- tetragonal CaRuO3 (I4/mcm, No. 140): r2SCAN+rVV10 D(E) averaged from about 0.2 eV below to about 0.2 eV above EF 0.302 states/eV per atom, spin polarisation near the Fermi level -96.87 %, maximum spin magnetic moment on a single atom 1.464 μ_B
- MgScSe2I (I-4m2): GW (G0W0 from PBE) computed VBM–CBM gap 3.17 eV
- V4CN3 (Cmmm): PBEsol ΔEf -1.04 eV atom⁻¹
- tetragonal HfSnSi2O8 (I-4m2, No. 119), [100]–[001] shear strain: +4.5%: PBE static dielectric constant 12.6
- trigonal ZnGeN2 (P3m1, No. 156): PBEsol density 5.981 g/cm3, nearest-neighbor distance averaged over all atoms 1.874 Å, unit cell dimension a 3.172 Å, c-axis length 5.289 Å, avg. NN distance at the Ge site (4 neighbors) 1.924 Å
- rhombohedral SiO2 (R32, No. 155): PBE lowest zone-center optical phonon frequency (negative if imaginary) 54.37 1/cm
- layered hexagonal AlN, -2.4% strain applied along the [0001] axis: GW (G0W0 from PBE) computed VBM–CBM gap 4.95 eV; vs lab value: unstrained AlN (P63mc): band gap = 6.3 eV (direct)
- Ni22InB6 (F-43m): PBE average volume per atom 9.9 Å^3/atom
- tetragonal AuNi (P4/mmm, No. 123): PBE elastic stiffness c13 158.7 GPa, elastic stiffness c33 160.7 GPa, elastic stiffness c44 92.22 GPa, maximum spin magnetic moment on a single atom 0.372 μ_B, orientationally averaged unscreened plasma frequency 5.609 eV, in-plane Drude plasma frequency 5.525 eV
- orthorhombic Ti2N2O (Cmc21, No. 36): rSCAN (remark: doubtful) directional harmonic mean hole mass ⟨1/mh*⟩⁻¹ 2.023 m_e
- rhombohedral MoCu5 (R-3c, No. 167), +1.5% (0001) biaxial strain: PBEsol average volume per atom 12.3 Å^3/atom
- YSc3InN5 (Cm): PBE electron effective mass m* 0.39 m_e
- monoclinic Sc3In2AlN6 (C2/m, No. 12): PBEsol average volume per atom 11.2 Å^3/atom
- orthorhombic MnTe (Cmcm, No. 63), +4.5% (001) biaxial strain: rVV10 D(E) averaged from about 0.4 eV below to about 0.4 eV above EF 0.661 states/eV per atom, maximum spin magnetic moment on a single atom 3.665 μ_B; vs lab value: unstrained MnTe (P63/mmc): ordered moment = 4.62 μB (single crystal, for Mn, 2 K, single-crystal neutron diffraction)
- monoclinic NiPdSi2 (P21, No. 4), pressurized to 4 GPa: PBEsol average volume per atom 12.4 Å^3/atom
- cubic SrTiO3: PET-OMAD-S (machine-learned potential) average volume per atom 11.8 Å^3/atom; vs lab value: volume = 11.85 Å³/atom (diffraction)
- orthorhombic Na2SiO3 (Cmc21, No. 36), +1.2% (010) biaxial strain: PET-MAD-S 1.6 (machine-learned potential) strain energy 1.345 meV/atom, average in-plane stress (tensile positive) 1.389 GPa
- orthorhombic Be2ZnH6 (C222, No. 21): mBJ (remark: doubtful) electron effective mass m* 0.77 m_e
- trigonal Al3As2Sb (P3m1, No. 156): r2SCAN (remark: doubtful: it includes the strain energy of another functional's geometry) ΔEf -0.46 eV atom⁻¹
- tetragonal Mg2SSe (P-4m2, No. 115), +0.5% strain applied along the [110] axis: PBEsol computed VBM–CBM gap 2.70 eV
- tetragonal Hf3VO8 (P-4m2, No. 115): PBEsol density 9.428 g/cm3, nearest-neighbor distance averaged over all atoms 2.035 Å, unit cell dimension a 3.518 Å, c-axis length 10.17 Å
- hexagonal Nb2TiC (P63/mmc, No. 194): LDA D(E) averaged from about 0.2 eV below to about 0.2 eV above EF 1.167 states/eV per atom
- cubic PbSe (Fm-3m, No. 225), lattice fixed to that of BaSe: PBEsol incompressibility 17 GPa; vs lab value: unstrained PbSe (cubic, Fm-3m): bulk modulus = 47.7 GPa (from elastic constants)
- triclinic SnGeSi2O8 (P1, No. 1): rigid-ion Morse (force field) average volume per atom 16.6 Å^3/atom